r²SCAN predicts that platinum replacing ruthenium in TaRuCoZn in F-43m (1 of 8 replaced) has a length of lattice vector a of 6.022 angstrom, a mean distance between the dopant and its 8 nearest neighbours of 2.634 angstrom and a relative variation of the volume per atom of 0.567 %.
r²SCAN gives YNi2GeP in I4mm a length of lattice vector a of 3.937 angstrom and a c lattice constant of 9.601 angstrom.
Experimentally, SrPO3F (P21/c) has a = 6.717, b = 7.118, c = 8.67 Å (293 K, powder X-ray diffraction, on the paper's own axes). HSE06 predicts that SrPO3F in P21/c has a length of lattice vector a of 6.776 angstrom, a unit-cell parameter b of 7.125 angstrom, a c lattice constant of 8.760 angstrom, a density ρ of 3.684 g cm⁻³, a mean nearest-neighbour (NN) spacing of 1.694 angstrom and a cell angle beta (conventional cell) of 127.7 degrees.
HSE06 predicts that Mg2AgGaSe4 in I-42m has a length of lattice vector a of 6.019 angstrom, a c lattice constant of 11.38 angstrom, a density ρ of 4.368 g cm⁻³, a mean nearest-neighbour (NN) spacing of 2.490 angstrom and an avg. distance from Mg to its 4 NNs of 2.575 angstrom.
r²SCAN gives silver replacing copper (site 3 of 4) in MgY3Cu8 in Cm (1 of 24 replaced) a length of lattice vector a of 8.941 angstrom, a unit-cell parameter b of 5.170 angstrom, a c lattice constant of 8.995 angstrom, a mean distance between the dopant and its 12 nearest neighbours of 2.872 angstrom and a relative variation of the volume per atom of 1.259 %.
r²SCAN gives Sc5RuAu4 in P4/mmm a length of lattice vector a of 3.320 angstrom and a c lattice constant of 17.00 angstrom.
Measurements on TbFe2Si2 (I4/mmm) find a = 3.921, c = 9.953 Å (ThCr2Si2 type). PBEsol gives TbFe2Si2 in I4/mmm (remark: not the ground state) a length of lattice vector a of 3.905 angstrom and a c lattice constant of 9.400 angstrom.
r²SCAN predicts that a two-dimensional (2D) nanosheet of TaMo3S4Se4 has a length of lattice vector a of 3.304 angstrom, a unit-cell parameter b of 11.41 angstrom and a thickness t measured between outermost atomic centres of 3.486 angstrom.
PBEsol gives Cr2Pt9Cu in P4/mmm a length of lattice vector a of 3.855 angstrom and a c lattice constant of 11.54 angstrom.
r²SCAN gives tin replacing tantalum (next to 5 Si, 2 Ta and 8 V) in Ta3NbV6Si6 in Amm2 (1 of 6 replaced) a length of lattice vector a of 4.906 angstrom, a unit-cell parameter b of 12.84 angstrom, a c lattice constant of 7.215 angstrom, a mean distance between the dopant and its 15 nearest neighbours of 2.972 angstrom and a relative variation of the volume per atom of 1.304 %.
r²SCAN gives BaMnFeP2 in I-4m2 a length of lattice vector a of 3.896 angstrom, a c lattice constant of 12.87 angstrom, a density ρ of 5.271 g cm⁻³, a mean nearest-neighbour (NN) spacing of 2.543 angstrom and a shortest interatomic contact of 2.338 angstrom.
HSE06 predicts that rubidium replacing strontium (8-fold site) in Sr2GeO4 in P21/c (1 of 8 replaced) has a length of lattice vector a of 5.896 angstrom, a unit-cell parameter b of 7.306 angstrom, a c lattice constant of 11.43 angstrom, a mean distance between the dopant and its 8 nearest neighbours of 2.893 angstrom and a relative variation of the volume per atom of 4.190 %.
r²SCAN predicts that HfSbTe in C2/m has a length of lattice vector a of 6.973 angstrom, a unit-cell parameter b of 13.53 angstrom and a c lattice constant of 3.904 angstrom.
HSE06 gives MgZnTe2 in Pna21 a length of lattice vector a of 7.704 angstrom, a unit-cell parameter b of 8.932 angstrom, a c lattice constant of 7.296 angstrom, a density ρ of 4.563 g cm⁻³, a mean nearest-neighbour (NN) spacing of 2.697 angstrom and a shortest interatomic contact of 2.664 angstrom.
r²SCAN gives ScCo2Ga3 in Cmcm a length of lattice vector a of 8.686 angstrom, a unit-cell parameter b of 7.673 angstrom, a c lattice constant of 5.232 angstrom, a density ρ of 7.085 g cm⁻³, a mean nearest-neighbour (NN) spacing of 2.433 angstrom and an avg. distance from Sc to its 15 NNs of 3.029 angstrom.
r²SCAN gives gold replacing rhodium (site 1 of 3) in IrRh5Pt4 in P4/mmm (dopant: Au, 10%) a length of lattice vector a of 2.734 angstrom, a c lattice constant of 19.56 angstrom, a mean distance between the dopant and its 12 nearest neighbours of 2.794 angstrom and a relative variation of the volume per atom of 1.300 %.